{"formula": "Cs2W3O9(TeO3)", "sg": "P63", "xc": "PBE", "static dielectric constant": 22.6}
{"formula": "NiO", "sg": "Fm-3m", "experiment": "refractive index 2.27 (bunsenite, rock-salt, at 671 nm), size of the birefringence 0.003 (at 590 nm, thin layer, single antiferromagnetic domain below Néel temperature, optic axis [111], approximate)", "xc": "PBE0", "remark": "of the electrons alone, at long wavelengths", "refractive index": 2.25, "birefringence": 0.000}
{"formula": "perovskite RbMnF3", "sg": "Pm-3m", "experiment": "electronic permittivity 2.09 (single crystal, infrared reflectivity at room temperature)", "xc": "PBEsol", "electronic permittivity": 2.80}
{"formula": "orthorhombic BiSeI", "sg": "Pnma", "experiment": "a = 8.707, b = 4.22, c = 10.584 Å (on the paper's own axes)", "xc": "vdW-DF2", "lattice constant a [Å]": 9.283, "lattice constant b [Å]": 4.427, "lattice constant c [Å]": 11.329}
{"formula": "B1 CaS", "experiment": "a = 5.697 Å", "xc": "LAK", "lattice constant a [Å]": 5.719}
{"formula": "O'3-NaNiO2", "experiment": "ordered moment 1 μB (monoclinic Jahn-Teller distorted layered structure, powder, for Ni, neutron diffraction)", "xc": "PBE+U", "spin moment of Ni [μB]": 1.23}
{"formula": "orthorhombic Ag2Nb(S2)(P2S6)", "sg": "Pnma", "xc": "r2SCAN", "cohesive energy [eV per atom]": 3.75}
{"formula": "cubic LaTi2Al20", "sg": "Fd-3m", "xc": "r2SCAN", "formation energy [eV/atom]": -0.25}
{"formula": "Cs2CO3", "sg": "P21/c", "experiment": "volume 21.21 Å³/atom (diffraction)", "xc": "HSEsol", "volume [Å³/atom]": 20.5}
{"formula": "ZnAl2O4 spinel", "sg": "Fd-3m", "experiment": "volume 9.44 Å³/atom (diffraction)", "xc": "rVV10", "volume [Å³/atom]": 9.8}
{"formula": "delta-Er2S3", "sg": "P21/m", "case": "with r2SCAN cell and atomic positions", "experiment": "band gap 2.58 eV (monoclinic, single crystal)", "xc": "G0W0@r2SCAN", "remark": "4f levels left out", "calculated least direct gap [eV]": 2.91}
{"formula": "α-Mg3Bi2", "sg": "P-3m1", "experiment": "bulk modulus 38.4 GPa (resonant ultrasound spectroscopy)", "xc": "PBEsol", "bulk modulus [GPa]": 40}
{"formula": "smithsonite (ZnCO3)", "sg": "R-3c", "xc": "B3LYP", "elastic constant C33 [GPa]": 152, "elastic constant C44 [GPa]": 37.3, "elastic constant C66 [GPa]": 63.0}
{"formula": "orthorhombic GdNi", "sg": "Cmcm", "experiment": "volume 20.66 Å³/atom (diffraction)", "xc": "BEEF-vdW", "volume [Å³/atom]": 21.2}
{"formula": "rhombohedral LaAlO3", "experiment": "band gap 5.6 eV (single crystal, optical measurement)", "xc": "HSE06", "calculated band gap [eV]": 5.48}
{"formula": "wurtzite CdS", "case": "lattice parameters and atomic positions from r2SCAN+rVV10", "experiment": "band gap 2.4 eV (bulk)", "xc": "HISS", "calculated band gap [eV]": 2.70}
{"formula": "Pd2HfGa", "sg": "Fm-3m", "xc": "optB86b-vdW", "magnetic moment [μB/atom]": 0.00}
{"formula": "Hf3Si2", "sg": "P4/mbm", "xc": "r2SCAN", "formation energy [eV/atom]": -0.84}
{"formula": "cubic Bi12GeO20", "sg": "I23", "experiment": "refractive index 2.6 (single crystal, at 633 nm)", "xc": "BLYP", "remark": "of the electrons alone, at long wavelengths", "refractive index": 2.42, "birefringence": 0.000}
{"formula": "trigonal CsTa3O6(SeO3)2", "sg": "P-3m1", "xc": "HSE06, corrected for spin-orbit coupling", "formation energy [eV/atom]": -2.20}
{"formula": "rhombohedral CrF3", "sg": "R-3c", "xc": "rev-vdW-DF2", "remark": "in its own antiferromagnetic order", "magnetic moment [μB/atom]": 0.00}
{"formula": "Th3P4-type Nd3Te4", "xc": "r2SCAN, corrected for spin-orbit coupling", "formation energy [eV/atom]": -1.66}
{"formula": "Zr2InC MAX phase", "sg": "P63/mmc", "xc": "rVV10", "volume [Å³/atom]": 18.8}
{"formula": "Cu2MgSiS4", "sg": "Pmn21", "experiment": "volume 18.83 Å³/atom (293 K, diffraction)", "xc": "r2SCAN+D3", "volume [Å³/atom]": 18.3}
{"formula": "Ce7Ni3", "sg": "P63mc", "xc": "r2SCAN+D4", "remark": "in its own antiferromagnetic order", "magnetic moment [μB/atom]": 0.00}
{"formula": "orthorhombic Sr4V2O4(Se2O5)(SeO3)4", "sg": "Fdd2", "case": "with r2SCAN cell and atomic positions", "experiment": "band gap 2.66 eV (powder, UV-vis diffuse reflectance)", "xc": "B3LYP", "calculated band gap [eV]": 4.45}
{"formula": "orthorhombic KIn(TeO3)2", "sg": "Pnma", "experiment": "volume 16.01 Å³/atom (298 K, diffraction)", "xc": "HSE06+D3", "volume [Å³/atom]": 15.4}
{"formula": "zinc-blende ZnTe", "experiment": "zone-centre TO phonon 177 cm⁻¹ (zincblende, bulk sample)", "xc": "rev-vdW-DF2", "TO phonon at Γ [cm⁻¹]": 173}
{"formula": "monoclinic Zn2P2S6", "sg": "C2/m", "xc": "HSEsol", "volume [Å³/atom]": 20.2}
{"formula": "tetragonal Mn2B", "sg": "I4/mcm", "experiment": "formation enthalpy -91.6 kJ/mol (tetragonal, 298 K)", "xc": "optB88-vdW", "formation energy [eV/atom]": -0.39}
{"formula": "cubic SrTiO3", "sg": "Pm-3m", "experiment": "bulk modulus 173.3 GPa (cubic perovskite)", "xc": "BEEF-vdW", "bulk modulus [GPa]": 163}
{"formula": "hexagonal Mn3Sn", "sg": "P63/mmc", "xc": "r2SCAN+rVV10", "remark": "in its own antiferromagnetic order", "magnetic moment [μB/atom]": 0.00}